Computed values

DFT (PBEsol) gives orthorhombic TiWCo6Al4 intermetallic [Pmmm] a V/N of 11.9 A^3/atom. MACE-MPA-0 (machine-learned potential) gives monoclinic OS3Si2 [C2] a V/N of 21.6 A^3/atom. PET-OMAD-S (machine-learned potential) gives monoclinic BaBiGePt2 [P2_1/m] a V/N of 22.8 A^3/atom. r2SCAN meta-GGA predicts that MgIn2As2 [P63/mmc] has a V/N of 24.9 A^3/atom. LDA+SOC gives orthorhombic Cu5Hg2Ga intermetallic [Fmmm] a V/N of 13.4 A^3/atom. DFT (PBEsol) gives tetragonal C3Ge4Si [I-42m] a V/N of 14.1 A^3/atom. DFT (PBEsol) gives Co3Ni2AgAl15 [Cm] a V/N of 14.2 A^3/atom. DFT (PBEsol) gives hexagonal Ti2Al intermetallic [P6_3/mmc] a V/N of 16.1 A^3/atom. DFT (PBEsol) predicts that Ga2BN2P [Imm2] has a V/N of 11.5 A^3/atom. PET-OMat-S (machine-learned potential) gives MnRhCoSi [F-43m] a V/N of 12.4 A^3/atom. Experimentally, TiO2 (P42/mnm) has a volume of 10.41 Å³/atom (diffraction). SevenNet-l3i5+D3(BJ) (machine-learned potential) predicts that titanium dioxide-II has a V/N of 10.3 A^3/atom. PET-OMAD-S (machine-learned potential) predicts that ZrOsAs [P-62m] has a V/N of 16.3 A^3/atom. mBEEF predicts that tetragonal tantalum nickel platinum silicide Ta2NiPtSi2 [P-4m2] has a V/N of 15.9 A^3/atom. DFT (PBEsol) predicts that monoclinic C2N2S3Sc8Se [C2/m] has a V/N of 14.6 A^3/atom. In the lab, BiNbO4 (P-1) shows a volume of 13.55 Å³/atom (diffraction). SevenNet-0 (machine-learned potential) gives BiNbO4 [Cmc21] a V/N of 14.6 A^3/atom. Experiment gives AgGaSe2 (I-42d) a volume of 24.42 Å³/atom (diffraction). r2SCAN meta-GGA predicts that chalcopyrite silver gallium selenide [I-42d] has a V/N of 24.9 A^3/atom. HSE06 hybrid DFT gives orthorhombic BiCPbSc4 [Cmcm] a V/N of 21.6 A^3/atom. HSE06 hybrid DFT gives monoclinic Nb4WAl intermetallic [C2/m] a V/N of 17.3 A^3/atom. DFT (PBEsol) gives monoclinic cesium thallium gallium oxide Cs3Tl2GaO6 [C2/m] a V/N of 16.7 A^3/atom. rev-vdW-DF2 predicts that tetragonal Ag4Bi3O4S4Sb [I4mm] has a V/N of 17.6 A^3/atom. MACE-MPA-0 (machine-learned potential) predicts that zinc-blende tin carbide [F-43m] has a V/N of 16.1 A^3/atom. MACE-MPA-0 (machine-learned potential) gives tetragonal potassium gold sulfide KAuS2 [P4/mbm] a V/N of 26.8 A^3/atom. r2SCAN meta-GGA predicts that CoMnVS4 [Cm] (remark: doubtful) has a V/N of 15.7 A^3/atom. Stillinger-Weber (force field) gives monoclinic CdHg2S4Se6Zn7 [Cm] a V/N of 23.0 A^3/atom. r2SCAN meta-GGA gives monoclinic Ba3SrAu4Sn2 intermetallic [C2] a V/N of 29.8 A^3/atom. rev-vdW-DF2 predicts that HfZr2S5Te [P1] has a V/N of 24.1 A^3/atom. r2SCAN meta-GGA predicts that monoclinic Pt8Bi intermetallic [C2/m] has a V/N of 16.3 A^3/atom. DFT (PBEsol) gives tetragonal ClI5Rb2W [I4mm] a V/N of 37.0 A^3/atom. When GeO2 (P42/mnm) is measured, the volume is 9.20 Å³/atom (diffraction). r2SCAN meta-GGA predicts that cristobalite-type germanium dioxide [P4_12_12] has a V/N of 14.7 A^3/atom. Hartree-Fock gives tetragonal hafnium zirconium tin oxide HfZr2SnO8 [P-42m] a V/N of 11.2 A^3/atom. r2SCAN+rVV10+SOC gives monoclinic magnesium mercury sulfide MgHg2S3 [Cm] a V/N of 24.3 A^3/atom. r2SCAN meta-GGA gives orthorhombic Ca3Zn9InGa2 intermetallic [Fmm2] a V/N of 19.4 A^3/atom.